trigonal AsGa3PSb (P3m1)
functional: LDA
V/N: 23 Å³ per atom

IrPt2Ni5Si8 (Pm), +2.4% biaxial strain in the (001) plane
functional: PET-MAD-S 1.6 (machine-learned potential)
V/N: 13 Å³ per atom

trigonal Ga4Se3Te (P3m1), uniaxial strain ∥ [1-100]: -2.25%
functional: PET-OMAD-S+D3(BJ) (machine-learned potential)
V/N: 24 Å³ per atom

wurtzite cadmium monosulfide (P6_3mc), +2% isotropic strain within the (0001) plane
functional: Stillinger-Weber (force field)
V/N: 26 Å³ per atom
experiment: unstrained CdS (P63mc): volume 25.12 Å³/atom (diffraction)

Mg3S2Se (P-3m1), -1% biaxial strain in the (11-20) plane
functional: PET-MAD-S 1.6 (machine-learned potential)
V/N: 18 Å³ per atom

rhombohedral CdO2Zn (R3m), -1% isotropic strain within the (0001) plane
functional: PBE
V/N: 14 Å³ per atom

orthorhombic GeO6Si2 (C222), -1.6% isotropic strain within the (001) plane
functional: rigid-ion Morse (force field)
V/N: 15 Å³ per atom

ScAl3O6 (R-3)
functional: PBEsol
V/N: 10 Å³ per atom

Mn2Fe2N (Cmmm), -1.5% uniaxial strain along [001]
functional: PET-OMat-S (machine-learned potential)
V/N: 10 Å³ per atom

tetragonal Co6NbTa (P4/mmm)
functional: WC
V/N: 12 Å³ per atom

Bi2STe2 (R3m)
functional: revPBE+D3(BJ)
V/N: 30 Å³ per atom
experiment: Bi2STe2 (R-3m): volume 32.29 Å³/atom (diffraction)

orthorhombic Al2LaLuO6 (Pmma)
functional: SevenNet-0 (machine-learned potential)
V/N: 11 Å³ per atom